DFT results

## NaNiH3 (Pm-3m)
r²SCAN+U and HSE06 results
high-frequency dielectric constant: 6.72
ionic part of the relative permittivity: 2.45
refractive index (RI): 2.59
double refraction: 0.000
below-gap reflectance: 0.196
electronic polarizability volume: 6.25 Å³ per formula unit

## SrYAgTeSe2 (Cmcm)
HSE results
high-frequency dielectric constant: 6.52
refractive index (RI): 2.55
double refraction: 0.160
below-gap reflectance: 0.191
electronic polarizability volume: 25.7 Å³ per formula unit

## 3R-WS₂
HSE results
high-frequency dielectric constant: 10.3
refractive index (RI): 3.21
double refraction: 1.302
below-gap reflectance: 0.275
electronic polarizability volume: 9.81 Å³ per formula unit
experiment: electronic permittivity 6.8 (3R, along c, from reflectance at 0.83 um, at liquid-nitrogen temperature); WS2 (P63/mmc): refractive index 3.75 (at 1550 nm, in the basal plane, spectroscopic ellipsometry), size of the birefringence 1.31 (roughly, optically negative, for light of 1,550 nm, by spectroscopic ellipsometry, on exfoliated multilayer flakes)

## MgVO₂ (Fd3̄m)
r²SCAN+U and HSE06 results
high-frequency dielectric constant: 4.05
ionic part of the relative permittivity: 5.19
refractive index (RI): 2.01
double refraction: 0.000
below-gap reflectance: 0.113
electronic polarizability volume: 4.66 Å³ per formula unit